Q: What does r²SCAN+rVV10 give for In2SiSe (I-42d) (elements: metals)?
A: The lowest antisite pair formation energy is 1.35 eV.

Task: estimate the r2SCAN meta-GGA result for Pd6P (#14).
Answer: mass density 10.56 g/cm3, formation energy with respect to competing phases -16 meV/atom, atomisation energy per atom 4.32 eV atom⁻¹ and density of states at the Fermi energy 0.46 per eV per atom

Q: What does G0W0 with the Bethe-Salpeter equation (from r²SCAN) give for Ca2PO3N (#62)?
A: The calculated G0W0+BSE optical gap is 6.10 eV, the lowest direct excitonic transition energy from G₀W₀ and the Bethe–Salpeter equation is 6.10 eV and the calculated excitonic binding energy entering the optical bandgap is 0.55 eV.

Task: estimate the r²SCAN+U result for SnCo10Ge2O16 (#166).
Answer: maximum local moment m_max 2.62 μB, saturation magnetisation μ_0M_s 0.46 T and energy gain of the FM state over the most stable alternative spin configuration -37 meV per magnetic atom

Q: What does r2SCAN meta-GGA give for the (221) surface of Pb3Th (#221)?
A: The vacuum work function is 3.73 eV.

Task: estimate the r2SCAN meta-GGA result for Zr3Sb (#82).
Answer: volume 23.2 Å³/atom

Task: estimate the r2SCAN meta-GGA result for the (210) surface of inverse Heusler GaCoFe2.
Answer: surface formation energy 2.10 J m⁻²

Q: What does HSE06 hybrid DFT give for PtGeSb (Pbca)?
A: The calculated lowest direct bandgap is 0.46 eV and the calculated band gap with SOC is 0.33 eV.

Task: estimate the r2SCAN meta-GGA result for Al2SrAs2O7 (#155).
Answer: formation energy per atom -2.53 eV atom⁻¹

Q: What does r²SCAN+rVV10 give for SrLiP (#194)?
A: The mass density is 3.16 g/cm3, the formation energy with respect to competing phases is -72 meV/atom and the atomisation energy per atom is 3.53 eV atom⁻¹.

Q: What does a Pourbaix diagram (r²SCAN, with tabulated energies of ions and oxides) give for Zr3AlO (Cmcm) (pH: 7)?
A: The Pourbaix decomposition energy at pH 7 and 1.23 V is 6.73 eV atom⁻¹, the dissolved plus gaseous atom fraction on an O- and H-free basis (pH = 7, E = 1.23 V) is 0.00 % and the Pilling–Bedworth ratio for the O-containing solids formed at pH 7 and 1.23 V is 1.8.

Q: What does r2SCAN meta-GGA give for the (010) surface of In2Au2Mg (#59)?
A: The surface formation energy is 0.76 J m⁻².

Task: estimate the HSEsol result for Bi8Ca8AgK7Cl48 (#147).
Answer: net spin moment 0.00 μ_B/atom

Q: What does r²SCAN+rVV10 give for the (101) surface of InZn2CuSe4 (#82)?
A: The surface formation energy is 0.74 J m⁻².

Task: estimate the r2SCAN meta-GGA result for ZrTaC2 (R-3m).
Answer: elongation of the Wulff shape 1.01, flatness of the equilibrium crystal habit 1, dominant facet family's share of the equilibrium crystal shape (ECS) area 100 %, average surface energy γ_avg of the Wulff particle 1.67 J m⁻², formation energy of a 5 nm nanoparticle -0.712 eV atom⁻¹ and equilibrium morphology sphericity 0.81

Task: estimate the r²SCAN+rVV10 result for GdAsTe (#62) (face: (0 0 1)).
Answer: γ_(001) for the most stable termination 0.86 J m⁻²